DFT results

| formula | symmetry | system | method | remark | result | experimental value |
|---|---|---|---|---|---|---|
| BaLa5Sb6(010) | C2/m | 13.9 Å thin film | BLYP | doubtful: it includes the strain energy of another functional's geometry | surface energy σ 0.72 J/m^2 | - |
| Ti6CuAlGa | P-6 | - | HSE12 | - | DOS within ~0.4 eV of EF 0.617 states/eV per atom | - |
| Al4PAsSb2(11-20) | P3m1 | 8.3 Å thin film | HISS | doubtful: it includes the strain energy of another functional's geometry | surface energy σ 0.61 J/m^2 | - |
| Ta4CN3(11-20) | P-6m2 | 5.9 Å thin film | vdW-DF2 | - | vacuum work function 4.74 eV | - |
| CsAuTeSe2 | C2/c | - | r²SCAN | - | CBM effective mass 0.40 m₀ | - |
| W2AlInO8 | Cm | - | DFT-LDA | doubtful: it includes the strain energy of another functional's geometry | ΔE_mix vs. C2/m WAlO4 and C2/m WInO4 15.60 meV per atom | - |
| NaCN4H3O | Pmma | - | HSE06+D3 | - | atomic volume 10.2 Å^3/atom | volume 10.64 Å³/atom (diffraction) |
| In3Al3PAs5 | P1 | Sn substituting for P, 1 in 4 | GGA-PBEsol | - | substitution energy 1.84 eV | - |
| Ta2IrGa3 | P6_3/mmc | - | r2SCAN+SOC | doubtful: the average over energy may be far from the value at the Fermi level itself, and can even change the other way | DOS within ~0.4 eV of EF 0.462 states/eV per atom | - |
| Ca4MgAg3 | P4/mmm | Li substituting for Ag (site 2 of 3), 1 in 12 | GGA-PBEsol | - | substitution energy 0.43 eV | - |
| β-BiTaO4 | - | substitutional Sr impurity at the Ta site (SrTa) (site 1 of 2), 1 out of 4 | MS0 | doubtful: it includes the strain energy of another functional's geometry | substitution energy 5.70 eV | - |
| hexagonal UPt3(0001) | - | 7.4 Å thin film | HSE | - | magnetic moment 0.42 μB per atom | - |